Calculated properties

PET-MAD-S 1.6 (machine-learned potential) gives Al3B2As3Sb2 [R3m] (at 4 GPa) a volume of 20.2 Å³ per atom.

SevenNet-l3i5 (machine-learned potential) gives cubic perovskite NbBaO3 [Pm-3m] a volume of 14.3 Å³ per atom. Measurements on it find a volume of 13.18 Å³/atom (diffraction).

PBE predicts that 2H-CuScO2 [P63/mmc] has a volume of 13.1 Å³ per atom. As measured, it has a volume of 12.74 Å³/atom (290 K, diffraction).

PBEsol predicts that MAX-phase GaMo2C has a volume of 13.1 Å³ per atom.

PBE+D3(BJ) predicts that δ-MoN [P63mc] has a volume of 9.9 Å³ per atom. In experiments on it, the volume is 10.01 Å³/atom (diffraction).

LDA predicts that AlV2C MAX phase (uniaxially strained by +2% along [0001]) has a volume of 11.6 Å³ per atom.

PET-OMat-S (machine-learned potential) gives PtFeAs [P-62m] (ε_biax = -2.4% in the (0001) plane) a volume of 14.6 Å³ per atom.

PBEsol gives In6P3As2Sb [P-4m2] (at 8 GPa) a volume of 24.8 Å³ per atom.

MACE-MPA-0 (machine-learned potential) gives PrZn5 [P6/mmm] a volume of 17.9 Å³ per atom.

SevenNet-l3i5+D3(BJ) (machine-learned potential) predicts that Hf2N2O [P-1] has a volume of 12.4 Å³ per atom.

LAK gives Al3GaN4 [P3m1] a volume of 10.8 Å³ per atom.

r2SCAN gives PNbS4 [I-4] a volume of 25.8 Å³ per atom.

SevenNet-0 (machine-learned potential) predicts that alpha-Sc has a volume of 24.6 Å³ per atom. In the lab, Sc (P63/mmc) shows a volume of 25.00 Å³/atom (diffraction).

PET-OMAD-S+D3(BJ) (machine-learned potential) predicts that Mg2AsCl [R3m] (uniaxially strained by +0.75% along [0001]) (remark: doubtful: it relaxed to a cell whose proportions differ from the given one's by over 8%) has a volume of 24.3 Å³ per atom.

r2SCAN predicts that In3Te2S [I4/mmm] has a volume of 27.9 Å³ per atom.

PBEsol predicts that NbTiCrN3 [P3m1] (ε_biax = +2% in the (11-20) plane) has a volume of 9.7 Å³ per atom.

PET-OMat-S (machine-learned potential) predicts that Ba2Na2H3F3 [P-4m2] has a volume of 15.7 Å³ per atom.

PBE gives V5Ge3 [I4/mcm] a volume of 13.9 Å³ per atom. Experiment gives V5Ge3 (P63/mcm) a volume of 14.23 Å³/atom (diffraction).

MACE-MPA-0 (machine-learned potential) predicts that MgTeO [R3] has a volume of 17.8 Å³ per atom.

rigid-ion Morse (force field) gives Mg2SnGeO6 [Cm] (-0.5% biaxial strain in the (100) plane) a volume of 11.8 Å³ per atom.

PBE predicts that Co2V4B [Fd-3m] has a volume of 11.8 Å³ per atom.

SCAN predicts that willemite-II Si3N4 [I-43d] (ε_biax = -0.5% in the (111) plane) has a volume of 9.4 Å³ per atom. Experimentally, unstrained Si3N4 (P63/m) has a volume of 10.40 Å³/atom (295 K, diffraction).

PBEsol gives Si5C3Ge2 [R3m] a volume of 13.5 Å³ per atom.

SCAN gives Rb2PbPBr [Cmmm] a volume of 38.5 Å³ per atom.